DFT results

formula; symmetry; functional; formation enthalpy [eV atom⁻¹]; lab value
ordered AuIn₀.₅Ga₀.₅O₂; P3̄m1; HSE06; -1.05; -
Zr₈N₇; C2/m; r2SCAN; -1.84; -
Na₆WO₄(O₂)₂; Fd3̄m; r2SCAN; -1.49; -
SbAsTe₃; R3m; rev-vdW-DF2; -0.05; -
AlTe (aluminium monotelluride); P6₃/mmc; HSE06+D3; -0.39; -
CuBeAlO₄; Pnma; r2SCAN+U; -2.26; -
RhCu₃H; P6₃mc; r2SCAN; 0.00; -
Mg6Zr2C; P-3m1; r2SCAN; -0.25; -
Lu₅Ge₃; Pnma; r2SCAN; -0.82; Lu5Ge3 (P63/mcm): formation enthalpy = -745 kJ/mol (give or take 0.023, at 298 K)
ZnBe₃Te₄; P4̄3m; r2SCAN; -0.47; -
Hf₆Zr₂N; Fm3̄m; r2SCAN; -0.39; -
MgBeAlF₇; Cmce; HSE06; -3.58; -